Computed values

[Stillinger-Weber (force field)] Hg5S2Se2Te (Imm2) (remark: without LO-TO splitting): top zone-centre optical mode = 338 cm-1
[PET-OMAD-S (machine-learned potential)] Ti2HfCN2 (P3m1) (remark: without LO-TO splitting): top zone-centre optical mode = 652 cm-1
[PBE+D3] Sb2O2BrI (P4mm) (remark: without LO-TO splitting): top zone-centre optical mode = 445 cm-1
[EAM (force field)] AlCoPtNi (Pmm2) (remark: without LO-TO splitting): top zone-centre optical mode = 296 cm-1
[PBEsol] Sr2H2ClBr (P4mm), +2.25% shear strain between [110] and [001] (remark: without LO-TO splitting): top zone-centre optical mode = 939 cm-1
[PET-OMAD-S (machine-learned potential)] ordered InSb0.5As0.5 (P-4m2) (remark: without LO-TO splitting): top zone-centre optical mode = 198 cm-1
[LDA] wurtzite AlN (P63mc), +1.6% biaxial strain in the (10-10) plane, other dimensions held (remark: without LO-TO splitting): top zone-centre optical mode = 710 cm-1 [experiment: AlN (F-43m): highest zone-centre phonon = 646 cm⁻¹ (film, infrared spectroscopic ellipsometry)]
[PET-OMat-S (machine-learned potential)] ScVInC (P-6m2) (remark: without LO-TO splitting): top zone-centre optical mode = 559 cm-1
[PBE] ordered Cd0.5Hg0.5Te (P3m1), uniaxial strain ε = +0.5% along [11-20] (remark: without LO-TO splitting): top zone-centre optical mode = 133 cm-1
[PET-MAD-S 1.6 (machine-learned potential)] NaYF4 (R-3m), +1.5% uniaxial strain along [0001], other dimensions held (remark: without LO-TO splitting): top zone-centre optical mode = 448 cm-1
[PBEsol+D3(BJ)] KF (potassium fluoride) (Fm-3m), +0.8% (001) biaxial strain (remark: without LO-TO splitting): top zone-centre optical mode = 211 cm-1 [experiment: unstrained KF (Fm-3m): highest zone-centre phonon = 185.8 cm⁻¹]
[PBEsol] La3YN (Pm-3m), keeping the La3InN lattice (remark: without LO-TO splitting): top zone-centre optical mode = 258 cm-1
[rigid-ion Morse (force field)] Ba2SrTi3O9 (Cmmm) (remark: without LO-TO splitting): top zone-centre optical mode = 694 cm-1
[CHGNet 0.3.0 (machine-learned potential)] K2Ni3SbO8 (R-3m) (remark: without LO-TO splitting): top zone-centre optical mode = 631 cm-1
[PET-MAD-S 1.6 (machine-learned potential)] rocksalt sodium chloride (Fm-3m), uniaxial strain ε = +2% along [001] (remark: without LO-TO splitting): top zone-centre optical mode = 179 cm-1 [experiment: NaCl (Fm-3m): highest zone-centre phonon = 164 cm⁻¹ (film, far-infrared transmission)]
[SevenNet-l3i5 (machine-learned potential)] In2Ga2SeTe3 (Fmm2) (remark: without LO-TO splitting): top zone-centre optical mode = 227 cm-1
[PET-OMAD-S (machine-learned potential)] NaTlSb2Te4 (C2/m) (remark: without LO-TO splitting): top zone-centre optical mode = 153 cm-1
[PBE] LiCoF4 (P21/c), uniaxial strain ε = -3% along [100] (remark: not the ground state; without LO-TO splitting): top zone-centre optical mode = 568 cm-1
[PBEsol] anatase-type tin dioxide (remark: without LO-TO splitting): top zone-centre optical mode = 724 cm-1 [experiment: SnO2 (rutile, P42/mnm): highest zone-centre phonon = 782 cm⁻¹ (single crystal, B2g)]
[PBE+D3(BJ)] 3R-tungsten disulfide (R3m), -0.75% (0001) biaxial strain (remark: without LO-TO splitting): top zone-centre optical mode = 435 cm-1 [experiment: unstrained WS2 (P63/mmc): highest zone-centre phonon = 438.3 cm⁻¹ (powder, 300 K, infrared reflectance)]
[PBE] PbZn3SeSTe2 (Cm) (remark: without LO-TO splitting): top zone-centre optical mode = 278 cm-1
[PET-OMAD-S (machine-learned potential)] Ga3Al3PSb5 (P3m1) (remark: without LO-TO splitting): top zone-centre optical mode = 410 cm-1
[PET-OMat-S (machine-learned potential)] Ti6FeTeS (P-6) (remark: without LO-TO splitting): top zone-centre optical mode = 300 cm-1
[r2SCAN] AuCrO2 (R-3m) (remark: not the ground state; without LO-TO splitting): top zone-centre optical mode = 652 cm-1
[MACE-MPA-0+D3(BJ) (machine-learned potential)] HfZrS3Se (P3m1) (remark: without LO-TO splitting): top zone-centre optical mode = 323 cm-1
[PBEsol] B6N5As (Cm) (remark: without LO-TO splitting): top zone-centre optical mode = 1100 cm-1
[PET-OMat-S (machine-learned potential)] fluorite-type cobalt disilicide (remark: without LO-TO splitting): top zone-centre optical mode = 342 cm-1
[PET-MAD-S 1.6 (machine-learned potential)] ordered Sc0.5In0.5N (R-3m) (remark: without LO-TO splitting): top zone-centre optical mode = 607 cm-1
[PBE+D3] ordered InP0.5As0.5 (P-4m2), +2.25% (001) biaxial strain (remark: without LO-TO splitting): top zone-centre optical mode = 283 cm-1
[PBEsol] ordered Ge0.5Si2.5N4 (R-3m), -1% (0001) biaxial strain (remark: without LO-TO splitting): top zone-centre optical mode = 953 cm-1
[PBEsol] ordered ZnS0.5Te0.5 (P-4m2) (remark: without LO-TO splitting): top zone-centre optical mode = 266 cm-1
[TPSS] antifluorite Mg2Sn (Fm-3m) (remark: without LO-TO splitting): top zone-centre optical mode = 216 cm-1 [experiment: highest zone-centre phonon = 221 cm⁻¹ (antifluorite, ceramic, 300 K, Raman spectroscopy)]